PbPdO2 (space group Imma)
functional: PBEsol
atomic volume: 14.9 Å3/atom
expt.: volume = 15.05 Å³/atom (diffraction)

TbCuIn (space group P-62m), -2.25% biaxial strain in the (0001) plane
functional: PBEsol
near-Fermi-level density of states (DOS, window half-width ≈ 0.2 eV): 2.888 states/eV per atom
DOS spin polarization near E_F: -78.79 %
highest spin moment of any atom: 5.911 μ_B
average of the two in-plane principal stresses (tension taken as positive): -1.465 GPa

Li2CuAs (space group Fm-3m)
functional: r2SCAN+D3(BJ)
remark: without LO-TO splitting
maximum zone-center phonon frequency (no LO-TO splitting): 412 1/cm

K2Na3Ag3Se4 (space group No. 8)
functional: AM05
average electron effective mass: 0.26 m_0

InAlO3 (space group No. 160), +1.6% uniaxial strain along [0001]
functional: LDA
atomic volume: 10.8 Å3/atom

tetragonal PbTiO3 (space group P4mm)
functional: PBE
remark: without LO-TO splitting
maximum zone-center phonon frequency (no LO-TO splitting): 749 1/cm
expt.: highest zone-centre phonon = 626.8 cm⁻¹ (tetragonal perovskite, ceramic, 300 K, unpolarised Raman)

orthorhombic perovskite potassium niobate, +2.25% shear strain between [100] and [010]
functional: PBEsol
strain energy E_s: 1.843 meV/atom
τ: 2.049 GPa

Mg2Bi (space group No. 191)
functional: RPBE+SOC
remark: doubtful
near-Fermi-level density of states (DOS, window half-width ≈ 0.2 eV): 0.609 states/eV per atom

tin dioxide (space group No. 152)
functional: r²SCAN
calculated band gap: 2.40 eV
expt.: SnO2 (rutile, P42/mnm): band gap = 3.7 eV

RuCo2Ni2Si10 (space group No. 166), +2% biaxial strain in the (0001) plane
functional: PBE
unit-cell parameter a: 3.878 Å
cell parameter along the c axis: 47.55 Å
mass density: 4.963 g/cm^3
⟨d_NN⟩: 2.327 Å
minimum first-shell distance around Ni: 2.341 Å
distance from nickel to the furthest atom in its first coordination sphere: 2.413 Å

PbZrN2 (space group No. 156)
functional: PET-OMAD-S+D3(BJ) (machine-learned potential)
atomic volume: 18.6 Å3/atom

matlockite-type SrFCl (space group No. 129), -1.5% uniaxial strain along [100]
functional: PBEsol
hole effective mass m_h* harmonically averaged over directions: 1.418 m_0
strain energy E_s: 1.086 meV/atom
uniaxial stress (tension positive): -1.073 GPa

Hg3SnSe2Te2 (space group Pmmm)
functional: PBEsol
calculated band gap: 0.00 eV

low quartz (silica)
functional: SevenNet-0 (machine-learned potential)
C44: 54.64 GPa
Poisson's ratio ν_H in the Hill approximation: 0.058
v_L (polycrystal): 6.088 km s⁻¹
transverse sound velocity v_t of the polycrystalline aggregate: 4.171 km s⁻¹
θ_D from the mean sound velocity: 569.8 K
expt.: C44 = 57.9 GPa (α-quartz, 298 K, constant electric field), Poisson's ratio = 0.08 (quartz, isotropic mean value for mineral), longitudinal speed of sound = 5970 m/s (quartz, mean over crystal orientations), transverse speed of sound = 4.09 km/s (295 K, Voigt-Reuss-Hill average of measured elastic constants), Debye temperature = 572 K (alpha-quartz, single crystal, 298 K, from elastic constants)

Zr2CS2 (space group No. 139), on the lattice of Ti2CS2
functional: LDA
remark: doubtful
near-Fermi-level density of states (DOS, window half-width ≈ 0.2 eV): 0.104 states/eV per atom

cerium (space group No. 229)
functional: PBEsol
atomic volume: 24.5 Å3/atom
expt.: Ce (Fm-3m): volume = 34.37 Å³/atom (diffraction)

gallium antimonide (space group No. 216), on the lattice of InSb
functional: PBEsol
⟨d_NN⟩: 2.824 Å
Ga-site bond length averaged over the 4 nearest neighbours: 2.824 Å

Bi6TeSe5 (space group No. 156)
functional: GFN1-xTB (tight binding)
atomic volume: 27.4 Å3/atom

Sr2ScTaO6 (space group No. 123)
functional: PBEsol
atomic volume: 13.2 Å3/atom

orthorhombic palladium disulfide (space group No. 61)
functional: r2SCAN+rVV10
lowest optical phonon frequency at Γ (imaginary shown as negative): 25.53 1/cm

TiSn4S8Se2 (space group No. 156)
functional: optB88-vdW
calculated E_g (direct): 0.223 eV

AgIn (space group P4/mmm)
functional: PBEsol
remark: without LO-TO splitting
maximum zone-center phonon frequency (no LO-TO splitting): 127 1/cm

Mg2GeHfO6 (space group R3)
functional: SevenNet-0+D3(BJ) (machine-learned potential)
K_0: 153 GPa

ZrTe2I2, two-dimensional crystal, on the lattice of ThTe2I2
functional: PBEsol
lowest optical phonon frequency at Γ (imaginary shown as negative): 32.27 1/cm